Computed values

When Sr$_2$Pd$_2$Zn$_{15}$ (space group R$\bar{3}$m, no. 166) is calculated with DFT (r2SCAN) (remark: metallic, and in good metals electrons carry most of the heat), the electronic thermal conductivity from the Wiedemann–Franz law at 300 K is 29 W/(m·K), the ratio of bulk to shear moduli (K/G) is 1.97, the longitudinal sound velocity is 4.25 km s⁻¹, the sound velocity v$_T$ (shear mode) is 2.34 km s⁻¹, the average speed of sound is 2.60 km s⁻¹, the Debye temperature is 305 K and the κ$_L$,min is 0.77 W/(m·K).
When TiNbRu$_2$ (space group Fm$\bar{3}$m, no. 225) is calculated with DFT (r2SCAN) (remark: metallic, and in good metals electrons carry most of the heat), the electronic thermal conductivity from the Wiedemann–Franz law at 300 K is 16 W/(m·K), the ratio of bulk to shear moduli (K/G) is 2.96, the longitudinal sound velocity is 6.08 km s⁻¹, the sound velocity v$_T$ (shear mode) is 2.94 km s⁻¹, the average speed of sound is 3.30 km s⁻¹, the Debye temperature is 398 K and the κ$_L$,min is 1.1 W/(m·K).
When Co3Al3Si4 (space group Im-3m) is calculated with DFT (r2SCAN) (remark: metallic, and in good metals electrons carry most of the heat), the electronic thermal conductivity from the Wiedemann–Franz law at 300 K is 24 W/(m·K), the ratio of bulk to shear moduli (K/G) is 2.63, the longitudinal sound velocity is 7.15 km s⁻¹, the sound velocity v$_T$ (shear mode) is 3.59 km s⁻¹, the average speed of sound is 4.03 km s⁻¹, the Debye temperature is 510 K and the κ$_L$,min is 1.4 W/(m·K).
When Fe$_6$GaGe (space group P4/mmm, no. 123) is calculated with DFT (r2SCAN) (remark: metallic, and in good metals electrons carry most of the heat), the electronic thermal conductivity at 300 K from the Wiedemann–Franz law (PBEsol) is 41 W/(m·K), the ratio of bulk to shear moduli (K/G) is 2.35, the longitudinal sound velocity is 5.54 km s⁻¹, the sound velocity v$_T$ (shear mode) is 2.89 km s⁻¹, the average speed of sound is 3.23 km s⁻¹, the Debye temperature is 419 K and the κ$_L$,min is 1.2 W/(m·K).
We ran DFT (r2SCAN) on Ti$_2$AlSb$_3$ (space group P$\bar{4}$m2, no. 115) (remark: metallic, and in good metals electrons carry most of the heat) and found that its electronic thermal conductivity from the Wiedemann–Franz law at 300 K is 20 W/(m·K), its ratio of bulk to shear moduli (K/G) is 1.36, its longitudinal sound velocity is 5.42 km s⁻¹, its sound velocity v$_T$ (shear mode) is 3.31 km s⁻¹, its average speed of sound is 3.65 km s⁻¹, its Debye temperature is 398 K and its κ$_L$,min is 0.90 W/(m·K).
We ran DFT (r2SCAN) on Ta$_3$Ru (space group P4/mmm, no. 123) (remark: metallic, and in good metals electrons carry most of the heat) and found that its electronic thermal conductivity from the Wiedemann–Franz law at 300 K is 90 W/(m·K), its ratio of bulk to shear moduli (K/G) is 2.33, its longitudinal sound velocity is 4.88 km s⁻¹, its sound velocity v$_T$ (shear mode) is 2.55 km s⁻¹, its average speed of sound is 2.85 km s⁻¹, its Debye temperature is 331 K and its κ$_L$,min is 0.85 W/(m·K).
We ran DFT (r2SCAN) on NbAuAl (space group P6$_3$/mmc, no. 194) (remark: metallic, and in good metals electrons carry most of the heat) and found that its electronic thermal conductivity from the Wiedemann–Franz law at 300 K is 12 W/(m·K), its ratio of bulk to shear moduli (K/G) is 2.16, its longitudinal sound velocity is 5.03 km s⁻¹, its sound velocity v$_T$ (shear mode) is 2.69 km s⁻¹, its average speed of sound is 3.01 km s⁻¹, its Debye temperature is 350 K and its κ$_L$,min is 0.89 W/(m·K).
When ZrBeSi (space group P6$_3$/mmc, no. 194) is calculated with DFT (r2SCAN) (remark: metallic, and in good metals electrons carry most of the heat), the electronic thermal conductivity from the Wiedemann–Franz law at 300 K is 51 W/(m·K), the ratio of bulk to shear moduli (K/G) is 1.18, the longitudinal sound velocity is 7.94 km s⁻¹, the sound velocity v$_T$ (shear mode) is 5.02 km s⁻¹, the average speed of sound is 5.52 km s⁻¹, the Debye temperature is 673 K and the κ$_L$,min is 1.7 W/(m·K).
We ran DFT (r2SCAN) on Nb$_5$In (space group P4/mmm, no. 123) (remark: metallic, and in good metals electrons carry most of the heat) and found that its electronic thermal conductivity from the Wiedemann–Franz law at 300 K is 25 W/(m·K), its ratio of bulk to shear moduli (K/G) is 3.38, its longitudinal sound velocity is 5.07 km s⁻¹, its sound velocity v$_T$ (shear mode) is 2.34 km s⁻¹, its average speed of sound is 2.63 km s⁻¹, its Debye temperature is 296 K and its κ$_L$,min is 0.77 W/(m·K).
We ran DFT (r2SCAN) on BaIrAl$_2$ (space group Cmcm, no. 63) (remark: metallic, and in good metals electrons carry most of the heat) and found that its electronic thermal conductivity from the Wiedemann–Franz law at 300 K is 25 W/(m·K), its ratio of bulk to shear moduli (K/G) is 1.90, its longitudinal sound velocity is 4.06 km s⁻¹, its sound velocity v$_T$ (shear mode) is 2.26 km s⁻¹, its average speed of sound is 2.52 km s⁻¹, its Debye temperature is 260 K and its κ$_L$,min is 0.57 W/(m·K).
When CaPd2Ge2 (space group I4/mmm) is calculated with DFT (r2SCAN) (remark: metallic, and in good metals electrons carry most of the heat), the electronic thermal conductivity from the Wiedemann–Franz law at 300 K is 31 W/(m·K), the ratio of bulk to shear moduli (K/G) is 3.11, the longitudinal sound velocity is 4.42 km s⁻¹, the sound velocity v$_T$ (shear mode) is 2.10 km s⁻¹, the average speed of sound is 2.36 km s⁻¹, the Debye temperature is 264 K and the κ$_L$,min is 0.68 W/(m·K). Experimentally, it has a Debye temperature of 259 K (ThCr2Si2-type tetragonal, single crystal, calorimetric, low-temperature heat capacity).
We ran DFT (r2SCAN) on NiCuSb (space group F$\bar{4}$3m, no. 216) (remark: metallic, and in good metals electrons carry most of the heat) and found that its electronic thermal conductivity from the Wiedemann–Franz law at 300 K is 100 W/(m·K), its ratio of bulk to shear moduli (K/G) is 3.95, its longitudinal sound velocity is 4.48 km s⁻¹, its sound velocity v$_T$ (shear mode) is 1.95 km s⁻¹, its average speed of sound is 2.20 km s⁻¹, its Debye temperature is 259 K and its κ$_L$,min is 0.73 W/(m·K).
We ran DFT (r2SCAN) on SrRu$_2$B$_2$ (space group I4/mmm, no. 139) (remark: metallic, and in good metals electrons carry most of the heat) and found that its electronic thermal conductivity from the Wiedemann–Franz law at 300 K is 13 W/(m·K), its ratio of bulk to shear moduli (K/G) is 2.17, its longitudinal sound velocity is 5.18 km s⁻¹, its sound velocity v$_T$ (shear mode) is 2.77 km s⁻¹, its average speed of sound is 3.09 km s⁻¹, its Debye temperature is 359 K and its κ$_L$,min is 0.91 W/(m·K).
We ran r2SCAN+rVV10 on Nb$_3$Te$_2$ (space group I4/mmm, no. 139) (remark: metallic, and in good metals electrons carry most of the heat) and found that its κ$_e$ at 300 K (Wiedemann–Franz, r2SCAN) is 20 W/(m·K), its ratio of bulk to shear moduli (K/G) is 2.00, its longitudinal sound velocity is 3.71 km s⁻¹, its sound velocity v$_T$ (shear mode) is 2.03 km s⁻¹, its average speed of sound is 2.27 km s⁻¹, its Debye temperature is 239 K and its κ$_L$,min is 0.54 W/(m·K).
We ran DFT (r2SCAN) on LaNi2Ga (space group R-3m) (remark: metallic, and in good metals electrons carry most of the heat) and found that its electronic thermal conductivity from the Wiedemann–Franz law at 300 K is 30 W/(m·K), its ratio of bulk to shear moduli (K/G) is 2.94, its longitudinal sound velocity is 4.25 km s⁻¹, its sound velocity v$_T$ (shear mode) is 2.06 km s⁻¹, its average speed of sound is 2.31 km s⁻¹, its Debye temperature is 262 K and its κ$_L$,min is 0.67 W/(m·K).
When Mn$_2$Ge (space group P$\bar{6}$2m, no. 189) is calculated with DFT (r2SCAN) (remark: metallic, and in good metals electrons carry most of the heat), the electronic thermal conductivity at 300 K from the Wiedemann–Franz law (PBEsol) is 19 W/(m·K), the ratio of bulk to shear moduli (K/G) is 1.95, the longitudinal sound velocity is 5.38 km s⁻¹, the sound velocity v$_T$ (shear mode) is 2.97 km s⁻¹, the average speed of sound is 3.31 km s⁻¹, the Debye temperature is 408 K and the κ$_L$,min is 1.1 W/(m·K).
We ran DFT (r2SCAN) on Zr$_6$AuIn (space group Pm$\bar{3}$, no. 200) (remark: metallic, and in good metals electrons carry most of the heat) and found that its electronic thermal conductivity from the Wiedemann–Franz law at 300 K is 15 W/(m·K), its ratio of bulk to shear moduli (K/G) is 1.90, its longitudinal sound velocity is 4.79 km s⁻¹, its sound velocity v$_T$ (shear mode) is 2.66 km s⁻¹, its average speed of sound is 2.97 km s⁻¹, its Debye temperature is 317 K and its κ$_L$,min is 0.73 W/(m·K).
When MoRu$_3$ (space group Pmm2, no. 25) is calculated with DFT (r2SCAN) (remark: metallic, and in good metals electrons carry most of the heat), the electronic thermal conductivity from the Wiedemann–Franz law at 300 K is 44 W/(m·K), the ratio of bulk to shear moduli (K/G) is 1.85, the longitudinal sound velocity is 6.79 km s⁻¹, the sound velocity v$_T$ (shear mode) is 3.80 km s⁻¹, the average speed of sound is 4.23 km s⁻¹, the Debye temperature is 523 K and the κ$_L$,min is 1.4 W/(m·K).
We ran DFT (r2SCAN) on MnPt$_2$ (space group I4$_1$/amd, no. 141) (remark: metallic, and in good metals electrons carry most of the heat) and found that its electronic thermal conductivity at 300 K from the Wiedemann–Franz law (PBEsol) is 37 W/(m·K), its ratio of bulk to shear moduli (K/G) is 2.31, its longitudinal sound velocity is 4.43 km s⁻¹, its sound velocity v$_T$ (shear mode) is 2.32 km s⁻¹, its average speed of sound is 2.60 km s⁻¹, its Debye temperature is 314 K and its κ$_L$,min is 0.83 W/(m·K).
We ran DFT (r2SCAN) on Pd3Pt5 (space group R-3m) (remark: metallic, and in good metals electrons carry most of the heat) and found that its electronic thermal conductivity from the Wiedemann–Franz law at 300 K is 60 W/(m·K), its ratio of bulk to shear moduli (K/G) is 3.59, its longitudinal sound velocity is 4.26 km s⁻¹, its sound velocity v$_T$ (shear mode) is 1.92 km s⁻¹, its average speed of sound is 2.17 km s⁻¹, its Debye temperature is 261 K and its κ$_L$,min is 0.74 W/(m·K).
We ran DFT (r2SCAN) on YNiRh (space group Imma, no. 74) (remark: metallic, and in good metals electrons carry most of the heat) and found that its electronic thermal conductivity from the Wiedemann–Franz law at 300 K is 25 W/(m·K), its ratio of bulk to shear moduli (K/G) is 2.90, its longitudinal sound velocity is 5.03 km s⁻¹, its sound velocity v$_T$ (shear mode) is 2.45 km s⁻¹, its average speed of sound is 2.75 km s⁻¹, its Debye temperature is 323 K and its κ$_L$,min is 0.86 W/(m·K).
When MgNiAgIn (space group F-43m) is calculated with DFT (r2SCAN) (remark: metallic, and in good metals electrons carry most of the heat), the electronic thermal conductivity from the Wiedemann–Franz law at 300 K is 97 W/(m·K), the ratio of bulk to shear moduli (K/G) is 2.95, the longitudinal sound velocity is 4.33 km s⁻¹, the sound velocity v$_T$ (shear mode) is 2.09 km s⁻¹, the average speed of sound is 2.35 km s⁻¹, the Debye temperature is 275 K and the κ$_L$,min is 0.73 W/(m·K).
We ran DFT (r2SCAN) on PtAuIn$_2$ (space group P$\bar{3}$m1, no. 164) (remark: metallic, and in good metals electrons carry most of the heat) and found that its electronic thermal conductivity from the Wiedemann–Franz law at 300 K is 94 W/(m·K), its ratio of bulk to shear moduli (K/G) is 4.56, its longitudinal sound velocity is 3.33 km s⁻¹, its sound velocity v$_T$ (shear mode) is 1.37 km s⁻¹, its average speed of sound is 1.55 km s⁻¹, its Debye temperature is 167 K and its κ$_L$,min is 0.44 W/(m·K).
When Cu$_5$Al (space group P$\bar{6}$2m, no. 189) is calculated with DFT (r2SCAN) (remark: metallic, and in good metals electrons carry most of the heat), the electronic thermal conductivity from the Wiedemann–Franz law at 300 K is 210 W/(m·K), the ratio of bulk to shear moduli (K/G) is 2.76, the longitudinal sound velocity is 5.35 km s⁻¹, the sound velocity v$_T$ (shear mode) is 2.64 km s⁻¹, the average speed of sound is 2.97 km s⁻¹, the Debye temperature is 387 K and the κ$_L$,min is 1.1 W/(m·K).